Formula	Space group	Case	Functional	Remark	Result	expt.
CdCl2-type NiCl2	R-3m	-4.5% biaxial strain in the (0001) plane	PBE+D3(BJ)	without LO-TO splitting	highest Γ-point phonon frequency 272 cm-1	-
Co	Fm-3m, cubic	-	PBEsol	-	compression modulus 244 GPa	bulk modulus 182 GPa (300 K)
CrMoO6	P4/mbm, tetragonal	-	PBEsol	-	ΔE_f -1.63 eV atom⁻¹	-
Pb2HfTiO6	R3m, rhombohedral	-	rSCAN	-	electron band mass 1.34 m_e	-
ZrSnS3Te	P3m1, trigonal	-1.5% isotropic strain within the (0001) plane	PBE+D3(BJ)	-	a-axis length 3.664 Å; c-axis lattice parameter 24.42 Å; density 5.074 g/cc; mean NN distance 2.625 Å; shortest bond length from Te to its first coordination sphere 2.909 Å; distance from Te to its farthest first-shell neighbor 2.940 Å	-
CaHgGeSb2	P-6m2, hexagonal	under biaxial strain of -2.4% in the (0001) plane, other dimensions fixed	PBEsol	-	density of states within about 0.2 eV of the Fermi energy 0.555 states/eV per atom	-
MoS2	-	2D form	HSE06@PBE	-	ionisation energy 6.08 eV	-
KCuO2	Cmcm, orthorhombic	-	r²SCAN0	-	theoretical lowest direct band-gap energy E_dir 4.336 eV	-